When CoNi3 (space group No. 166) (+1.6% isotropic strain within the (0001) plane) is calculated with MS-PBEl, the mean density of states in a window of roughly ±0.2 eV centred on E_F is 1.003 states/eV per atom, the avg. Fermi velocity v_F is 3.548 10⁵ m/s, the spin polarisation in the vicinity of the Fermi level is -69.38 % and the highest spin moment of any atom is 1.795 μB. Measurements on unstrained CoNi3 (alloy, Fm-3m) find an ordered moment of 1.9 μB (for Co, neutron diffuse scattering). We ran HSE06 hybrid DFT on Na2Se5 (space group C2/m) and found that its average volume per atom is 25 Å^3/atom. When ZrTa2C (space group P63/mmc) (on the lattice of ZrW2C) is calculated with HSE12s+SOC, the mean density of states in a window of roughly ±0.2 eV centred on E_F is 0.688 states/eV per atom. When Ca2Br3F (space group No. 224) is calculated with r2SCAN meta-GGA, the hole effective mass (harmonic mean over directions) is 0.724 mₑ and the maximum zone-centre vibrational frequency of the computational cell is 243.2 cm^-1.